DFT results

We ran r2SCAN+U+rVV10 on Ba₂FeO₃Br [P4/nmm] and found that its shear modulus of elasticity is 35 GPa and its Young's modulus (Y) is 88 GPa.

When Nb₂CuSi₂ [Immm] is calculated with r2SCAN+rVV10, the shear modulus of elasticity is 113.5 GPa and the Young's modulus (Y) is 287 GPa.

When V₃B₄ [Immm] is calculated with r2SCAN meta-GGA, the shear modulus of elasticity is 249 GPa and the Young's modulus (Y) is 583 GPa.

Experimentally, HfSiO4 (I41/amd) has a Young's modulus of 297 GPa (powder, nanoindentation). We ran r2SCAN meta-GGA on HfSiO4 [I41/amd] and found that its shear modulus of elasticity is 114 GPa and its Young's modulus (Y) is 296 GPa.

When SmMoFe₁₁ [Imm2] is calculated with r2SCAN meta-GGA, the shear modulus of elasticity is 74 GPa and the Young's modulus (Y) is 188 GPa.

We ran r2SCAN+U on NaV₂O₄ [Pmmn] and found that its shear modulus of elasticity is 43 GPa and its Young's modulus (Y) is 109 GPa.

When GaTeCl [Pnnm] is calculated with r2SCAN+rVV10, the shear modulus of elasticity is 15 GPa and the Young's modulus (Y) is 38 GPa.

We ran r2SCAN+U on CaLaCrTiO₆ [Pc] and found that its shear modulus of elasticity is 103 GPa and its Young's modulus (Y) is 262 GPa.

When KFeO₂ [Immm] is calculated with r2SCAN+U, the shear modulus of elasticity is 15 GPa and the Young's modulus (Y) is 40 GPa.

We ran r2SCAN meta-GGA on LaCr₄Al₈ [I4/mmm] and found that its shear modulus of elasticity is 82 GPa and its Young's modulus (Y) is 190 GPa.

When BaRh₂Ge₂ [P2₁/c] is calculated with r2SCAN meta-GGA, the shear modulus of elasticity is 33 GPa and the Young's modulus (Y) is 89 GPa.

When NaCl-type PaC is calculated with r2SCAN meta-GGA, the shear modulus of elasticity is 85 GPa and the Young's modulus (Y) is 220 GPa.

We ran r2SCAN+U+rVV10 on LiVSiO4 [Cmcm] and found that its shear modulus of elasticity is 84 GPa and its Young's modulus (Y) is 214 GPa.

When CaRh [Cmcm] is calculated with r2SCAN meta-GGA, the shear modulus of elasticity is 25 GPa and the Young's modulus (Y) is 68 GPa.

We ran r2SCAN+rVV10 on Ga₂Te₂S [Imm2] and found that its shear modulus of elasticity is 20 GPa and its Young's modulus (Y) is 50 GPa.

Experiment gives UO2 (Fm-3m) a shear modulus of 83 GPa (293 K) and a Young's modulus of 219 GPa (fluorite, ceramic, 300 K, corrected to full density, sound speeds). When fluorite UO₂ is calculated with r2SCAN meta-GGA, the shear modulus of elasticity is 87 GPa and the Young's modulus (Y) is 227 GPa.

We ran r2SCAN+rVV10 on Si₅O(PO₄)₆ [R3̄] and found that its shear modulus of elasticity is 72 GPa and its Young's modulus (Y) is 170 GPa.

We ran r2SCAN+rVV10 on KAlTe2 [I4/mcm] and found that its shear modulus of elasticity is 16 GPa and its Young's modulus (Y) is 39.2 GPa.

We ran r2SCAN meta-GGA on V₃W₂ [C2/m] (spin polarization neglected) and found that its shear modulus of elasticity is 59.2 GPa and its Young's modulus (Y) is 164 GPa.

We ran r2SCAN meta-GGA on NaAg₄F₅ [I4/m] and found that its shear modulus of elasticity is 14 GPa and its Young's modulus (Y) is 40 GPa.

When Li₃SrPd [I4mm] is calculated with r2SCAN meta-GGA, the shear modulus of elasticity is 11 GPa and the Young's modulus (Y) is 28 GPa.

We ran r2SCAN meta-GGA on ScTiN₂ [R3̄m] and found that its shear modulus of elasticity is 193 GPa and its Young's modulus (Y) is 462 GPa.

When Ba3(PSe4)(PO4) [P-1] is calculated with r2SCAN meta-GGA, the shear modulus of elasticity is 15 GPa and the Young's modulus (Y) is 39 GPa.

We ran r2SCAN+rVV10 on AgBiSBr2 [Cmcm] and found that its shear modulus of elasticity is 17 GPa and its Young's modulus (Y) is 46 GPa.